DFT (r2SCAN) gives Hf8CN4 (R-3m, rhombohedral) a mean atomic volume of 14.4 Å³/atom.
DFT (r2SCAN) gives OsBa2LiO6 (Fm-3m, cubic) a mean atomic volume of 13.3 Å³/atom. Experiment gives OsBa2LiO6 (Fm-3m) a volume of 13.31 Å³/atom (diffraction).
r²SCAN+rVV10 predicts that ordered NdTe0.2Se0.8 (C2/m, monoclinic) has a mean atomic volume of 27.3 Å³/atom.
hybrid DFT (HSE06) predicts that PdCd7Hg8O16 (C2/m, monoclinic) (non-spin-polarized) has a mean atomic volume of 16.1 Å³/atom.